Q: What does HSE06 give for La₁₂Y₁₁GaO₄₈ in Cm?
A: The calculated band gap is 5.10 eV.

Task: estimate the r²SCAN result for interstitial Ar in Pt3Si2 in Cmcm (remark: with the framework broken).
Answer: binding energy of one added Ar atom -5.35 eV

Task: estimate the G0W0 with the Bethe-Salpeter equation (from r²SCAN) result for Mg₂Ge₃O₈ in C2/m.
Answer: energy of the lowest direct exciton by G0W0 and the Bethe-Salpeter equation 6.16 eV and calculated binding energy of the exciton that the optical gap counts 0.46 eV

Q: What does r²SCAN+rVV10 give for Nb3Ge2 in P4/mbm?
A: The bulk modulus is 191 GPa.

Task: estimate the r²SCAN+rVV10 result for AlGaN₂ in Pna2₁ (remark: no self-trapped carrier was found).
Answer: hole self-trapping energy 0.00 eV

Q: What does PET-MAD, on structures that it relaxed and DFT didn't give for the GaTi₂Sb₃ (001) surface in P4̄m2 (remark: on (001), nearest to Sb and Ti)?
A: The barrier to splitting gaseous H2O by a learned potential, which relaxed the structures is 0.75 eV, the barrier to splitting adsorbed H2O by a learned potential, which relaxed the structures is 1.20 eV, the transition-state energy for splitting H2O by a learned potential, which relaxed the structures is 0.75 eV and the energy of H2O's fragments side by side by a learned potential, which relaxed the structures is 0.09 eV.

Q: What does r²SCAN give for Al₇Ta₄Ti₂ in R3̄m?
A: The shear modulus is 98 GPa and the Young's modulus is 240 GPa.

Q: What does a hybrid's calculation of manganese's light (HSE06 ΔSCF on r²SCAN+U's structure, scaled to measurement) give for HgMg₄S₅ in I4̄?
A: The energy of Mn²⁺'s emission is 2.176 eV.

Q: What does r²SCAN give for Ir₂NiHf in P4/mmm?
A: The volume is 14.5 Å³/atom.

Task: estimate the HSE06 result for V₈AuCa₇O₁₆ in C2/m.
Answer: volume 11.8 Å³/atom

Q: What does learned potential, on a structure that it relaxed and DFT didn't give for the ZnZr₂As (100) surface in P2₁/m?
A: The adsorption energy of CO by a learned potential, on a structure that it relaxed and DFT didn't is -1.38 eV.

Task: estimate the r²SCAN+U result for Sr7Cu8CoO16 in Cm.
Answer: volume 12.9 Å³/atom